Computed values

With r2SCAN meta-GGA, we obtain for Al3Ru4Ti (I4/mmm) a lattice parameter a of 4.256 Å, a lattice parameter c of 11.97 Å, a crystal density of 8.164 g/cm3 and an average nearest-neighbor distance ⟨dNN⟩ of 2.591 Å.
With r2SCAN meta-GGA, we obtain for Ba4Zn2Sb3P (Cm) a lattice parameter a of 15.49 Å, a lattice parameter b of 6.868 Å, a lattice parameter c of 7.160 Å, a crystal density of 5.205 g/cm3, an average nearest-neighbor distance ⟨dNN⟩ of 2.925 Å and an interaxial angle β in the conventional cell of 115.7 deg.
With r2SCAN meta-GGA, we obtain for CoGaNi2 (P4/mmm) a lattice parameter a of 3.609 Å, a lattice parameter c of 3.478 Å, a crystal density of 9.017 g/cm3, an average nearest-neighbor distance ⟨dNN⟩ of 2.506 Å, a d_min(Ni–first shell) of 2.506 Å and a first-shell Ni bond distance (max.) of 2.552 Å.
Calculations on Ti2TaW5 (C2/m) (+1.5% biaxial strain in the (001) plane) with r2SCAN meta-GGA yield a lattice parameter a of 5.609 Å, a lattice parameter b of 9.122 Å, a lattice parameter c of 5.446 Å, a crystal density of 15.22 g/cm3, an average nearest-neighbor distance ⟨dNN⟩ of 2.721 Å and a d_min(Ta–first shell) of 2.723 Å.
Calculations on germanium(IV) sulfide (I-42d) (-1.5% (001) biaxial strain) with HSE06 hybrid DFT yield a lattice parameter a of 5.646 Å, a lattice parameter c of 9.154 Å, a crystal density of 3.113 g/cm3, an average nearest-neighbor distance ⟨dNN⟩ of 2.225 Å, a d_min(Ge–first shell) of 2.225 Å and a first-shell Ge bond distance (max.) of 2.225 Å. Measurements on unstrained GeS2 (I-42d) find a = 5.48, c = 9.143 Å (diffraction). Measurements on unstrained GeS2 (orthorhombic, Fdd2) find a density of 2.94 g/cm³ (287 K).
Calculations on TaCr2SiC4 (P3m1) (at 4.5 GPa) with r2SCAN meta-GGA yield a lattice parameter a of 3.195 Å, a lattice parameter c of 10.29 Å, a crystal density of 6.588 g/cm3, an average nearest-neighbor distance ⟨dNN⟩ of 1.924 Å and an average nearest-neighbor distance at the 4-coordinate Cr site of 1.930 Å.
With r2SCAN meta-GGA, we obtain for Co3NiGeSi3 (R3) a lattice parameter a of 6.271 Å, a lattice parameter c of 7.757 Å, a crystal density of 7.399 g/cm3 and an average nearest-neighbor distance ⟨dNN⟩ of 2.314 Å.
With r2SCAN meta-GGA, we obtain for InTa3 (Pm-3n) (external pressure of 6 GPa) a lattice parameter a of 5.244 Å, a crystal density of 15.15 g/cm3, an average nearest-neighbor distance ⟨dNN⟩ of 2.699 Å and an average nearest-neighbor distance at the 14-coordinate Ta site of 3.047 Å.
With r2SCAN meta-GGA, we obtain for Ca4MgTe5 (Immm) a lattice parameter a of 4.441 Å, a lattice parameter b of 6.329 Å, a lattice parameter c of 22.26 Å, a crystal density of 4.368 g/cm3, an average nearest-neighbor distance ⟨dNN⟩ of 3.113 Å and a d_min(Mg–first shell) of 3.028 Å.
Calculations on 1T-silicon ditelluride (P-3m1) (+2.4% (0001) biaxial strain) with r2SCAN+rVV10 yield a lattice parameter a of 3.876 Å, a lattice parameter c of 6.613 Å, a crystal density of 5.468 g/cm3, an average nearest-neighbor distance ⟨dNN⟩ of 2.743 Å, a d_min(Si–first shell) of 2.743 Å and a first-shell Si bond distance (max.) of 2.743 Å. Experiment gives unstrained SiTe2 (CdI2 type, P-3m1) a density of 4.39 g/cm³ (pycnometry).
Calculations on H6K2Sn (P-3m1) with r2SCAN meta-GGA yield a lattice parameter a of 5.692 Å, a lattice parameter c of 4.592 Å, a crystal density of 2.615 g/cm3 and an average nearest-neighbor distance ⟨dNN⟩ of 2.089 Å.
With r2SCAN+rVV10, we obtain for 1T-germanium(II) iodide a lattice parameter a of 4.224 Å, a lattice parameter c of 6.893 Å, a crystal density of 5.091 g/cm3, an average nearest-neighbor distance ⟨dNN⟩ of 3.000 Å, a d_min(Ge–first shell) of 3.000 Å and a first-shell Ge bond distance (max.) of 3.000 Å. As measured, it has a = 4.249 Å (CdI2 type).